{"formula": "tetradymite-type Sb2SeTe2", "sg": "R-3m", "case": "sheet, 3 layers", "xc": "HSE06", "calculated band gap [eV]": 0.46, "experiment": "bulk Sb2SeTe2 (R-3m): band gap = 0.34 eV (296 K, optical transmission)"}
{"formula": "LaY2ScO6", "sg": "R3", "xc": "AM05", "hole mass (harmonic mean over directions) [m_e]": 1.924, "energy of mixing from Y3ScO6 and La3ScO6 in the R3 structure [meV/atom]": -10.78}